Simulation summary

LiGaO2 (I-42d)
functional: DD-r2SCANH
calculated direct gap Eg,dir: 6.592 eV
experiment: LiGaO2 (Pna21): band gap = 5.6 eV (powder, optical band gap)

Ba2SrSi6 (R-3)
functional: GGA-PBEsol
bulk modulus B0: 58 GPa